Calculated properties

According to vdW-DF-cx, Zr2SrBaO6 (I-42m, #121) (remark: doubtful: it includes the strain energy of another functional's geometry) has a heat of formation of -3.61 eV/atom.
According to mBJ, Mg5S2Se2Te (I-4m2, #119) has a reciprocal of the direction-averaged inverse hole effective mass of 0.783 mₑ.
At the PBE+D3(BJ) level, AlInSe3 (Cm, #8) (remark: doubtful) shows a reciprocal of the direction-averaged inverse hole effective mass of 0.606 mₑ.
At the PBE+U level, In2V3O8 (P4bm, #100) shows a volume of 17.9 Å³/atom.
According to GGA-PBEsol, ZrTeO4 (Cmmm, #65) has a K_0 of 180 GPa.
At the GFN1-xTB (tight binding) level, C (R-3m, #166) (-0.8% (0001) biaxial strain) shows a total energy per atom referenced to zero strain of 5.270 meV/atom and an avg. in-plane stress (+ = tension) of -12.35 GPa.
At the GGA-PBE level, MnBaS3 (P63/mmc, #194) (ferromagnetic) shows a max. atomic spin moment m_s of 2.797 μB.
At the PET-OMat-S (machine-learned potential) level, rhodochrosite (MnCO3) (R-3c, #167) (+1% [11-20] uniaxial strain) shows a volume of 10.8 Å³/atom. As measured, unstrained MnCO3 (R-3c) has a volume of 10.29 Å³/atom (295 K, diffraction).
According to GGA-PBE, bcc In has a lattice constant a of 3.794 angstrom, a theoretical density of 6.981 g/cm3, a mean nearest-neighbour distance of 3.286 angstrom, a d_min(In–first shell) of 3.286 angstrom and a maximum first-shell In–neighbour separation r_max of 3.286 angstrom. Measurements on In (face-centred tetragonal, I4/mmm) find a density of 7.3 g/cm³ (293.2 K).
At the PET-OMat-S (machine-learned potential) level, MoCr4NbC6 (P-6m2, #187) shows a lowest optical-branch frequency at the BZ center (negative for an imaginary mode) of 111.4 cm^-1.
At the DFT-LDA level, Ru2Hf2AsP (P-6, #174) (+1% (0001) biaxial strain) shows a lattice strain perpendicular to the (0001) planes of -1.011 %.
According to GGA-PBE, L12 Fe3Ni (Pm-3m) (-0.5% uniaxial strain along [001]) has a DOS within ~0.2 eV of E_F of 1.289 states/eV per atom, a mean Fermi speed of 2.784 10⁵ m/s, a DOS spin polarization near E_F of -2.30 % and a max. atomic spin moment m_s of 2.081 μB.
At the MACE-MPA-0+D3(BJ) (machine-learned potential) level, Ba2ZrPbO6 (Fm-3m) shows an arithmetic mean of the Voigt and Reuss shear moduli of 69.93 GPa, a Young's modulus (Voigt–Reuss–Hill average) of 179.0 GPa, a stiffness matrix element C11 of 244.4 GPa, a stiffness matrix element C12 of 80.85 GPa, a stiffness matrix element C44 of 62.98 GPa and a Poisson's ratio (Voigt–Reuss–Hill average) of 0.280.
According to GGA-PBE, ordered PbS0.75Se0.25 (I4/mmm, #139) (remark: doubtful: the gap is so narrow that the bands may be inverted) has a reciprocal of the direction-averaged inverse hole effective mass of 0.100 mₑ.
At the PBE+U level, SnCu5Eu (P63/mmc, #194) shows a net magnetization of 0.00 μB/atom.
At the PBE+D3 level, ordered Sn0.5Si0.5O2 (F-43m, #216) (at 2 gigapascals) (remark: doubtful) shows a reciprocal of the direction-averaged inverse hole effective mass of 2.123 mₑ.
According to PBE+D3(BJ), WReS2Se2 (P-6m2, #187) ([1-100] axis strained by +2%, remaining dimensions unchanged) has a mean nearest-neighbour distance of 2.471 angstrom, a d_min(W–first shell) of 2.413 angstrom and a maximum first-shell W–neighbour separation r_max of 2.426 angstrom.
According to SCAN, ZrPbSr2O6 (Fm-3m, #225) (at 2.5 gigapascals) has a m_e* of 0.38 mₑ.
At the optB88-vdW level, Si5C3Ge2 (P3m1, #156) shows a DOS within ~0.2 eV of E_F of 0.217 states/eV per atom.
At the GGA-PBEsol level, Ta2Nb4C3 (C2/m) (C2/m order with 44% unlike pairs) shows a computed E_gap of 0.00 eV.
According to r²SCAN+rVV10, NbZrSn2O6 (Pmm2, #25) has a DOS within ~0.2 eV of E_F of 0.179 states/eV per atom.
According to GGA-PBEsol, ordered AlAs0.5Sb0.5 (P-4m2, #115) has an arithmetic mean of the Voigt and Reuss shear moduli of 33.18 GPa, a Young's modulus (Voigt–Reuss–Hill average) of 84.39 GPa, a stiffness matrix element C11 of 112.5 GPa, a stiffness matrix element C12 of 26.23 GPa and a stiffness matrix element C13 of 46.39 GPa.
According to GGA-PBE, Y3Cr3Co5Sn4 (P63mc) has a lattice constant a of 9.020 angstrom and a c of 7.564 angstrom.
According to DFT-LDA, In8TeS3Se4 (P3m1, #156) (remark: doubtful: it includes the strain energy of another functional's geometry) has a heat of formation of -0.47 eV/atom.